DFT results

Calculations on trigonal MgRaSbH (space group No. 156) with PBEsol (remark: without LO-TO splitting) yield a top zone-centre optical mode of 974 1/cm. With r2SCAN, we obtain for BaYAg2 (space group P4/mmm) a density of electronic states g(E) within roughly 0.4 eV on either side of the Fermi level of 0.786 states/eV per atom. Calculations on tetragonal Al2BeSiN4 (space group No. 121) with PBEsol on HSE06 bands + SOC yield an isotropic average of the electron mobility at T = 300 K of 827.1 cm2/V·s, a μ_e,ab (300 K) of 935.2 cm2/V·s, an electron mobility μ_e in the c direction at 300 K of 611.0 cm2/V·s, a one-third of the trace of the hole mobility tensor at 300 K of 33.85 cm2/V·s, a μ_h (⊥ c, 300 K) of 34.06 cm2/V·s and a μ_h,c (300 K) of 33.43 cm2/V·s. Calculations on In5P4Sb (space group Cm) with PBEsol (remark: without LO-TO splitting) yield a top zone-centre optical mode of 325 1/cm. Calculations on rhombohedral Cu3VY2 (space group No. 166) (keeping the Y2VIr3 lattice) with r2SCAN yield an average nearest-neighbour interatomic distance of 2.670 angstrom and a mean Cu-site bond distance (CN = 12) of 2.898 angstrom. Calculations on hexagonal ZnCr2B (space group No. 194) with PET-OMat-S (machine-learned potential) yield a bulk modulus B of 153 GPa. With LDA, we obtain for hexagonal Al2Pt4HfY (space group No. 187) a density of electronic states g(E) within roughly 0.2 eV on either side of the Fermi level of 0.534 states/eV per atom. With HSE06, we obtain for orthorhombic ordered KCuSe0.75S0.25 (space group No. 44) a calculated bandgap of 1.30 eV. Calculations on orthorhombic ordered Zn0.75Cd0.25S (space group No. 38) with HSE06 yield a ρ_calc of 4.054 g/cm3, an average nearest-neighbour interatomic distance of 2.361 angstrom, a lattice constant a of 3.922 angstrom, a lattice parameter b of 9.409 angstrom, a c of 9.698 angstrom and a mean S-site bond distance (CN = 4) of 2.406 angstrom. Calculations on Fr2Li3I5 (space group C2/m) with r2SCAN+D3(BJ)-ATM yield a direction-averaged hole mass m_h (harmonic mean) of 0.929 m_e. With optB88-vdW, we obtain for HfSn2Te6 (space group P-3m1) an atomic volume of 33.5 Å³/atom. With PBEsol, we obtain for monoclinic SrCsSb2As2 (space group No. 6) (remark: without LO-TO splitting) a top zone-centre optical mode of 211 1/cm. With GW (G0W0@HSE06), we obtain for 4H-carborundum (P = 15 GPa) a calculated bandgap of 3.47 eV. As measured, SiC (4H, P63mc) at ambient pressure has a band gap of 3.23 eV (indirect). Calculations on CoNiHg2 (space group P4/mmm) with HISS (remark: not the ground state) yield a calculated bandgap of 0.00 eV. Calculations on wurtzite-stannite Cu2MgSiS4 with r2SCAN yield an atomic volume of 18.6 Å³/atom. As measured, it has a volume of 18.83 Å³/atom (293 K, diffraction). Calculations on Hf3TaCN3 (space group Pmmm) with r2SCAN+SOC yield an E_f of -1.50 eV atom⁻¹. With HSE06, we obtain for trigonal In2Te (space group No. 164) a lowest ω_opt(Γ) (< 0 if imaginary) of 67.46 1/cm. With PBEsol, we obtain for PdNiP (space group P-62m) a density of electronic states g(E) within roughly 0.4 eV on either side of the Fermi level of 0.539 states/eV per atom. Calculations on In2AlP2As (space group I-4m2) (at 1 GPa) with r2SCAN (remark: without LO-TO splitting) yield a top zone-centre optical mode of 405 1/cm. With r2SCAN, we obtain for cubic CoPtSi (space group No. 216) a total EPC strength λ of 0.149 and an electronic mean free path at T = 300 K of 23.12 nm. Calculations on trigonal MoSi4C5 (space group No. 156) with PBEsol yield a stiffness matrix element C33 of 486.6 GPa, a stiffness matrix element C44 of 95.68 GPa, a Poisson's ratio (Voigt–Reuss–Hill average) of 0.259, a polycrystalline P-wave velocity of 9.763 km s⁻¹, a polycrystalline transverse sound velocity of 5.569 km s⁻¹ and an elastic-constant Debye temperature T_D of 833.3 K. Calculations on AgNb3O8 (space group C2/c) with r2SCAN+D3(BJ)-ATM (remark: doubtful: it includes the strain energy of another functional's geometry) yield an E_f of -2.56 eV atom⁻¹. Calculations on BaCdPt2In (space group F222) with r2SCAN yield a density of electronic states g(E) within roughly 0.2 eV on either side of the Fermi level of 0.452 states/eV per atom. With PBEsol, we obtain for orthorhombic NbZr2N3 (space group No. 71) an E_f of -1.68 eV atom⁻¹. Calculations on MgSc3Ir2 (space group P4/mmm) with r2SCAN yield a density of electronic states g(E) within roughly 0.2 eV on either side of the Fermi level of 0.383 states/eV per atom, an intraband plasma frequency ω_p (isotropic average) of 3.993 eV, an ω_p (basal plane) of 3.721 eV, a Drude ħω_p (c-axis component) of 4.487 eV, a directionally averaged resistivity–mean free path product of 18.91 10⁻¹⁶ Ω m² and a resistivity–mean free path product in the basal plane of 23.21 10⁻¹⁶ Ω m². With rVV10, we obtain for SnO (space group Pmn21) (+2% biaxial strain in the (001) plane) a lowest ω_opt(Γ) (< 0 if imaginary) of 93.57 1/cm. Calculations on NaMgBN2 (space group I-4m2) (-1.5% uniaxial strain along [001]) with r2SCAN yield a mean transverse normal strain of 0.532 %. With SCAN+rVV10, we obtain for tetragonal ordered HgSn0.5Ge0.5As2 (space group No. 82) an E_f of 0.01 eV atom⁻¹. Calculations on orthorhombic GaZnScSi (space group No. 47) with r2SCAN yield a density of electronic states g(E) within roughly 0.2 eV on either side of the Fermi level of 0.363 states/eV per atom, a ⟨v_F⟩ of 7.030 10⁵ m/s, an intraband plasma frequency ω_p (isotropic average) of 6.821 eV and a directionally averaged resistivity–mean free path product of 9.816 10⁻¹⁶ Ω m². Calculations on tetragonal platinous sulfide (+2% [100] uniaxial strain) with r2SCAN (remark: without LO-TO splitting) yield a top zone-centre optical mode of 472 1/cm. Calculations on hexagonal ferrous telluride (space group No. 194) with optB86b-vdW yield an atomic volume of 18.0 Å³/atom. Experiment gives it a volume of 17.67 Å³/atom (diffraction). With r2SCAN, we obtain for orthorhombic AuPt3 (space group No. 65) a total EPC strength λ of 0.427 and an electronic mean free path at T = 300 K of 7.460 nm.